Simulation summary

We ran HSE06 on Si2Ge3C (space group Imm2) (at 5 gigapascals) (remark: doubtful) and found that its theoretical direct gap Eg,dir is 0.716 eV.
We ran PET-OMat-S (machine-learned potential) on In2Al3P2Sb3 (space group R3m) and found that its B0 is 51 GPa.
We ran SOGGA11 on YCuP2 (space group I-4m2) and found that its volume is 18.5 Å³/atom. In experiments on YCuP2 (Cmme), the volume is 17.13 Å³/atom (diffraction).
When BaBeSi (space group Pnma) is calculated with LDA, the average DOS within approximately ±0.4 eV of the Fermi level is 0.294 states/eV per atom, the Hill shear modulus is 19.34 GPa, the Hill Young's modulus EH is 50.42 GPa, the ν (Hill average) is 0.304, the isotropic aggregate VP is 4.126 km s⁻¹ and the isotropic aggregate VS is 2.191 km s⁻¹.
When antifluorite distrontium silicide is calculated with PET-OMat-S (machine-learned potential), the directionally averaged lattice thermal conductivity κL at 300 K is 6.531 W/(m·K) and the isotropic average of the lattice thermal conductivity tensor at 300 K in the absence of isotopic disorder is 6.588 W/(m·K).
When MoRuAl (space group I4mm) is calculated with PBEsol, the lowest zone-center optical phonon frequency (negative if imaginary) is 241.3 1/cm, the ab-plane electron-phonon resistivity at 300 K is 12.98 μΩ cm, the c-axis resistivity due to electron-phonon scattering at 300 K is 21.06 μΩ cm, the λ is 0.336 and the average distance an electron travels between collisions at 300 K is 9.737 nm.
We ran r²SCAN on TiCuZnGa (space group Pmmm) and found that its heat of formation is -0.28 eV/atom.
We ran SevenNet-l3i5 (machine-learned potential) on Lu2In2S (space group R-3m) and found that its Hill shear modulus is 9.97 GPa, its Hill Young's modulus EH is 27.98 GPa, its C11 is 65.85 GPa, its C12 is 20.25 GPa, its C13 is 53.71 GPa and its C33 is 118.3 GPa.